Calculated properties

Formula	Symmetry	System	Functional	Remark	Cell volume per atom [Å³/atom]	measured
rock-salt cadmium sulfide	Fm-3m	-	WC	-	19.7	CdS (F-43m): volume = 24.81 Å³/atom (diffraction)
mercury(II) cyanamide	R-3m	-	DFT (r2SCAN)	-	14.2	HgCN2 (P21/c): volume = 15.25 Å³/atom (diffraction)
Fe6GaGe	P-6m2	-2% biaxial strain in the (0001) plane	DFT-PBEsol	-	11.2	-
Y2Hg2In	P4/mbm	-	DFT (r2SCAN)	-	25.4	-
Hf2ZrS3Se3	Cm	-	rev-vdW-DF2	-	23.6	-
Mn2Co3Ge	P-3m1	-	SCAN	-	11.4	-
Zr2SiC	P63/mmc	-	DFT (r2SCAN)	-	16.2	-
A-type terbium(III) oxide	-	-	SevenNet-0 (machine-learned potential)	-	14.0	Tb2O3 (C2/m): volume = 14.19 Å³/atom (diffraction)
SrMnBi2	I-4m2	-	SevenNet-l3i5 (machine-learned potential)	-	30.4	SrMnBi2 (I4/mmm): volume = 30.32 Å³/atom (diffraction)
Zr3Sn	I-4	-	PET-OMat-S (machine-learned potential)	-	23.6	Zr3Sn (Pm-3n): volume = 22.31 Å³/atom (diffraction)
CsBe4As3	P4/mmm	-	PBEsol+D3	-	18.0	-
MoNi3Ge2Si2	Amm2	-	SevenNet-0 (machine-learned potential)	-	13.2	-
O1-nickel dioxide	-	-0.8% uniaxial strain along [1-100]	rVV10	doubtful: it relaxed to a cell whose proportions differ from the given one's by over 8%	10.0	-
CF4	Cmc21	at 2 GPa	PET-MAD-S 1.6+D3(BJ) (machine-learned potential)	-	10.8	CF4 (C2/c) at ambient pressure: volume = 13.32 Å³/atom (diffraction)
Sc4P3S	Cmmm	-	SevenNet-l3i5 (machine-learned potential)	-	18.6	-
NTe	Cmcm	started as P21/c	DFT (LDA)	-	17.9	-